Formula & Symmetry & System & Functional & Remark & Result & observed \\
\hline
Co-Cu compound CoCu & Pm-3m, #221 & - & DFT-PBE & - & electronic DOS in a window of about ±0.2 eV centered on the Fermi energy 0.936 states/eV per atom; Fermi velocity averaged over the Fermi surface 3.012 10⁵ m/s; spin polarization near the Fermi level -68.04 %; largest single-site spin moment (m_max) 1.494 μ_B & - \\
metallic rhodium & - & - & DFT-PBE & - & cell volume per atom 14 Å³/atom & volume = 13.75 Å³/atom (diffraction) \\
hafnium cobalt nickel germanide HfCo5NiGe6 & Cmm2, #35 & - & SevenNet-l3i5 (machine-learned potential) & - & lowest Γ-point phonon frequency excluding acoustic modes (imaginary reported as negative) -58.82 cm-1 & - \\
B2 ruthenium aluminide & - & +2% axial strain in the [111] direction & DFT-r2SCAN & without LO-TO splitting & highest optical phonon frequency at Γ 329 cm-1 & - \\
tin germanide SnGe5 & I-4m2, #119 & - & DFT-r2SCAN & - & lattice parameter a 4.118 Å; c 17.52 Å; ρ 5.385 g/cc; nearest-neighbor distance averaged over all atoms 2.504 Å & - \\
Ta2W2S5Se3 & Cm & +3% biaxial strain in the (100) plane & PBE+D3(BJ) & - & cell volume per atom 20 Å³/atom & - \\
Ca-Co-Ga-Al compound CaCo2Ga3Al6 & P6/mmm, #191 & - & DFT-PBE & - & largest single-site spin moment (m_max) 0.000 μ_B & - \\
titanium gallium phosphide Ti2GaP3 & P-6m2, #187 & - & PET-OMat-S (machine-learned potential) & - & ΔHf -0.7 eV per atom & - \\
lead dibromide & - & ultrathin sheet, +2.4% in-plane biaxial strain & MS2 & - & electron affinity 4.2 eV & - \\
Co-Pt-Ni compound CoPt2Ni & Cmmm, #65 & under biaxial strain of +1.5% in the (100) plane & DFT-PBE & not the ground state & net magnetic moment μ 0.0 μB per atom & - \\
hafnium mononitride & P63/mmc, #194 & under biaxial strain of +0.5% in the (0001) plane & DFT-PBE & - & cell volume per atom 12 Å³/atom & unstrained HfN (Fm-3m): volume = 11.53 Å³/atom (diffraction) \\
Zr8O13 & R-3 & - & DFT-PBE & - & lowest Γ-point phonon frequency excluding acoustic modes (imaginary reported as negative) -77.68 cm-1 & - \\
titanium platinum selenide TiPt2Se6 & P-3m1, #164 & - & DFT-HSE06 & - & computed band gap 0.0 eV & - \\
double perovskite Ba2ScSbO6 & - & - & DFT-r2SCAN & - & computed band gap 4.2 eV & band gap = 4.2 eV (powder, diffuse reflectance) \\
zinc tin oxide ZnSn3O4 & P4mm, #99 & under 1 GPa pressure & HSE06@PBE & - & computed band gap 1.4 eV & - \\
MgZn3O4 & P3m1 & -1% biaxial strain in the (0001) plane & DFT-r2SCAN & - & lattice parameter a 3.219 Å; c 10.47 Å; ρ 5.028 g/cc; nearest-neighbor distance averaged over all atoms 1.965 Å; minimum first-shell distance around Zn 1.969 Å; distance from zinc to the furthest atom in its first coordination sphere 1.981 Å & - \\